formula  space group  system  theory  remark  V/N [Å³ per atom]  measured
wurtzite InN  P63mc  -4.5% biaxial strain in the (10-10) plane  GGA-PBEsol  -  14.8  unstrained InN (P63mc): volume 15.39 Å³/atom (diffraction)
Zr2FeSe2S2  Cm  -0.5% biaxial strain in the (001) plane  SevenNet-l3i5+D3(BJ) (machine-learned potential)  -  19.7  -
BaSr2Sn3O9  P4/mmm, #123  biaxial ε_∥ = -3%, (001) plane  rigid-ion Morse (force field)  -  13.1  -
Hf3Ni2Si3  Cmcm, #63  biaxial ε_∥ = -2%, (001) plane  PET-OMat-S (machine-learned potential)  -  14.9  unstrained Hf3Ni2Si3 (Cmcm): volume 15.35 Å³/atom (diffraction)
Ba2SrTi3O9  Cmmm, #65  -  rigid-ion Morse (force field)  -  12.6  -
PtTl4  Im-3m, #229  -  GGA-PBE  -  30.8  -
ordered Ga0.5Al0.5P  P-4m2, #115  biaxial ε_∥ = +1%, (001) plane  revPBE  -  21.7  -
TaSi2CGe2  Cm, #8  -  PET-OMAD-S (machine-learned potential)  -  16.8  -
NbSe2  P63/mmc  at 3 GPa  GFN1-xTB (tight binding)  -  16.8  NbSe2 (P63/mmc) at ambient pressure: volume 21.44 Å³/atom (diffraction)
RuCuAl4  Cmmm, #65  biaxial ε_∥ = -1%, (100) plane  SevenNet-l3i5 (machine-learned potential)  -  14.0  -
WGe2  I4/mmm, #139  -  LDA  -  14.6  -
MnFe3  Pm-3m, #221  biaxial ε_∥ = +1%, (001) plane  GGA-PBEsol  doubtful  10.0  -
cubic Li3Sb  -  biaxial ε_∥ = +1.2%, (111) plane  GGA-PBE  -  18.0  unstrained Li3Sb (Fm-3m): volume 17.75 Å³/atom (diffraction)
Ga2AlAs3  Cm, #8  -  GGA-PBEsol  -  23.0  -
Cs2NaLaCl6  I4/mmm, #139  -  r²SCAN  -  33.1  -
ordered CrW0.5Mo0.5N2  Cm, #8  biaxial ε_∥ = +1.2%, (100) plane  GGA-PBE  -  9.4  -
KLuHf2O6  Pmm2, #25  -  MACE-MPA-0 (machine-learned potential)  -  14.1  -
half-Heusler ZrCoSb  F-43m  -  SevenNet-0 (machine-learned potential)  -  19.3  -
Ga2B3N3As2  Cm  at 6 GPa  MACE-MPA-0 (machine-learned potential)  -  10.8  -
ZrVSiGe  Pmm2, #25  -  GGA-PBEsol  -  16.0  -
CaMg2Sb2  P-3m1, #164  -  RPBE  -  30.1  volume 28.51 Å³/atom (diffraction)
theta-Al2O3  C2/m  +4.5% biaxial strain in the (001) plane  rigid-ion Morse (force field)  -  9.5  unstrained Al2O3 (C2/m): volume 9.37 Å³/atom (diffraction)
ordered Al0.25Ga0.75Sb  P-43m, #215  biaxial ε_∥ = -3.6%, (110) plane  MACE-MPA-0+D3(BJ) (machine-learned potential)  -  27.5  -
Sn6O  P-31c, #163  -  GFN1-xTB (tight binding)  -  18.0  -